DFT results

Measurements on La2Hf2O7 (pyrochlore, Fd-3m) find a static permittivity of 22 (298 K, approximate, 25 nm epitaxial film on Si(001), high frequency, C-V accumulation capacitance). With DFT-r2SCAN, we obtain for pyrochlore lanthanum hafnate (Fd-3m) a static permittivity of 27.

Calculations on stibivanite-2O (VSb2O5) with r2SCAN+U, with PBEsol+U's ε∞ yield a static permittivity of 11.

With DFT-r2SCAN, we obtain for cubic cadmium pyrotantalate (Fd-3m) a static permittivity of 119.

With r2SCANh, we obtain for hexagonal NbNaO2 (P6_3/mmc) a static permittivity of 10.

With r2SCANh, we obtain for pyrochlore neodymium stannate a static permittivity of 16.

With HSEsol, we obtain for monoclinic Al2Zn3Te6 (C2) a static permittivity of 10.

Calculations on monoclinic V2ScO6 (Cm) with r2SCAN+U, with HSE06's ε∞ yield a static permittivity of 16.

With r2SCAN+U, with HSE06's ε∞, we obtain for TlFeMo2O8 (Pnma) a static permittivity of 13.

Calculations on Ga5Er3O12 garnet with HSE06+D3 yield a static permittivity of 12.

With r2SCAN+U, we obtain for triclinic CuLu3O6 (P-1) a static permittivity of 16.

Calculations on monoclinic Zn2CdMg2Te5 (C2) with r2SCAN+rVV10 yield a static permittivity of 9.

With DFT-HSE06, we obtain for monoclinic Ga2Ge2O7 (C2/c) a static permittivity of 8.

Calculations on GeO (P212121) with r2SCANh yield a static permittivity of 13.

With r2SCANh, we obtain for double perovskite NbScCa2O6 a static permittivity of 34.

With r2SCANh, we obtain for delafossite silver indium oxide a static permittivity of 8.

Calculations on DyBi2O4Cl (P4/mmm) with r2SCANh yield a static permittivity of 24.

With DFT-r2SCAN, we obtain for zinc metagermanate ilmenite a static permittivity of 14.

Calculations on rhombohedral sodium hexahydroxyplatinate (R-3) with r2SCAN+rVV10 yield a static permittivity of 6.

With B3LYP, we obtain for tetragonal InCu2BS4 (I-4) a static permittivity of 10.

With DFT-PBEsol, we obtain for orthorhombic Mg2BO3F (Pnma) a static permittivity of 8.

With r2SCANh, we obtain for monoclinic Al2InAs3 (Cc) a static permittivity of 11.

In the lab, Zn2V2O7 (C2/c) shows a static permittivity of 9.67 (polycrystal, microwave dielectric measurement). With DFT-r2SCAN, we obtain for alpha-zinc pyrovanadate (C2/c) a static permittivity of 9.

Experiment gives MnTiO3 (R-3) a static permittivity of 20.4 (ceramic, at microwave frequency). Calculations on manganese titanate-I with r2SCAN+U, with HSE06's ε∞ yield a static permittivity of 21.

Calculations on InGa2N3 (Cmc21) with DFT-r2SCAN yield a static permittivity of 11.

With r2SCAN+rVV10, we obtain for CuAlTe2 (I-42d) a static permittivity of 10.

Calculations on orthorhombic SnAg2BaS4 (I222) with r2SCAN+rVV10 yield a static permittivity of 12.

Calculations on rhombohedral indium gallium zinc oxide (R3m) with DFT-r2SCAN yield a static permittivity of 11.

Measurements on ZnSnP2 (I-42d) find a static permittivity of 10 (chalcopyrite, 300 K). Calculations on chalcopyrite zinc tin phosphide with HSEsol yield a static permittivity of 12.

As measured, CaMoO4 (I41/a) has a static permittivity of 10.79. Calculations on powellite (calcium molybdate) with PBE0 yield a static permittivity of 11.

Calculations on rhombohedral Ga7Te10 (R32) with DFT-r2SCAN yield a static permittivity of 11.

Measurements on Li2O (Fm-3m) find a static permittivity of 8.06 (by infrared reflectivity, on a single crystal). With DFT-HSE06, we obtain for cubic lithium oxide (Fm-3m) a static permittivity of 7.

Calculations on Mo2O4(P2O7) (Pnma) with r2SCAN+U yield a static permittivity of 8.